First-principles data

| crystal | space group | system | theory | theoretical bandgap [eV] | measured |
|---|---|---|---|---|---|
| SrNi4P2(001) surface | No. 136 | 3.5 Å film | PBEsol+DMFT | 0.00 | - |
| Pd3NiSi4 | Pm | - | optB88-vdW | 0.00 | - |
| CaPtAl4 | Cmcm | (110) surface, 12.1 Å film | HISS | 0.00 | - |
| orthorhombic perovskite YInO3(100) surface | - | 11.6 Å film | HISS | 4.18 | bulk YInO3 (P63cm): band gap = 3.8 eV (powder, diffuse reflectance edge) |